| Crystal | Space group | System | Theory | Remark | Result | measured |
|---|---|---|---|---|---|---|
| cubic Nb3Ge | Pm-3m | - | GGA-PBEsol | - | volume 16.6 Å³/atom | Nb3Ge (Pm-3n): volume = 17.25 Å³/atom (diffraction) |
| ZnV2O6 | C2 | +2.4% biaxial strain in the (001) plane | DFT-LDA | doubtful: this method may have relaxed the cell to another structure than the given one | mean electron mass 5.57 m_e | - |
| monoclinic HfZrTi2O8 | Pm | +1% axial strain in the [001] direction | GGA-PBE | - | lattice constant a 6.196 Å; lattice constant b 3.880 Å; lattice constant c 9.475 Å; density 3.599 g/cm³; mean distance to the nearest neighbour 1.898 Å; shortest distance from Hf to its first shell of neighbours 1.930 Å | - |
| monoclinic GaAlSb2 | Cm | - | DFT-LDA | - | hole mass (harmonic mean over directions) 0.115 m_e | - |
| hexagonal PbCdSe2 | P-6m2 | in the unit cell of PbZnSe2 | r²SCAN+rVV10 | - | mean distance to the nearest neighbour 2.649 Å; mean distance from the Cd site to its 3 nearest neighbours 2.526 Å | - |
| orthorhombic ScZr3Si4 | Imm2 | biaxially strained by +3% in the (001) plane | MACE-MPA-0 (machine-learned potential) | - | volume 18.5 Å³/atom | - |
| cubic HgAl2S4 | Fd-3m | - | GGA-PBEsol | - | theoretical smallest direct gap 1.317 eV | - |
| beta-quartz SiO2 | - | biaxially strained by +2% in the (0001) plane | GGA-PBE | doubtful | hole mass (harmonic mean over directions) 2.529 m_e | - |
| tetragonal Fe3Co2Cu7 | P-4m2 | - | MACE-MPA-0 (machine-learned potential) | - | shear modulus (Hill average) 60.42 GPa; Young's modulus (Hill average) 159.3 GPa; elastic constant C11 189.6 GPa; elastic constant C12 115.7 GPa; elastic constant C13 130.6 GPa; elastic constant C33 183.1 GPa | - |
| orthorhombic HgGa2S4 | Ama2 | - | SevenNet-l3i5 (machine-learned potential) | - | shear modulus (Hill average) 16.86 GPa; Young's modulus (Hill average) 43.78 GPa; highest zone-centre vibration of the computed cell 364.7 cm⁻¹; energy relative to the I-4 order 45.14 meV/atom | - |
| monoclinic PdNi3Si4 | Pm | +3% biaxial strain parallel to (001), zero out-of-plane strain | GFN1-xTB (tight binding) | doubtful: it relaxed to a cell whose proportions differ from the given one's by over 8% | energy relative to the unstrained cell 17.04 meV/atom; mean in-plane stress, positive in tension 5.591 GPa | - |
| rock-salt SnTe | - | - | PET-OMAD-S (machine-learned potential) | - | volume 31.0 Å³/atom | volume = 31.45 Å³/atom (diffraction) |